Calculated properties

| Formula | Space group | Case | Functional | Result | measured |
|---|---|---|---|---|---|
| wurtzite InP | P63mc | - | LDA | a 4.103 Å; lattice constant c 6.741 Å; volumetric mass density 4.927 g cm⁻³; average nearest-neighbor distance 2.516 Å; shortest interatomic distance 2.516 Å | InP (P63mc): a = 4.142, c = 6.801 Å (nanostructure, X-ray diffraction); InP (zincblende, F-43m): density 4810 kg/m³, or 4.81 g/cm³ (298 K) |
| Ag | Fm-3m | (111) surface, 9.6 Å film | WC | density of states within about 0.2 eV of the Fermi energy 0.310 states/eV per atom | - |
| PtPdAuIn | No. 25 | (110) surface, 4.8 Å thin film | vdW-DF2 | calculated band gap 0.00 eV | - |
| TaNbWP3 | Amm2 | - | SevenNet-0 (machine-learned potential) | Debye temperature derived from elastic moduli 351.3 K | - |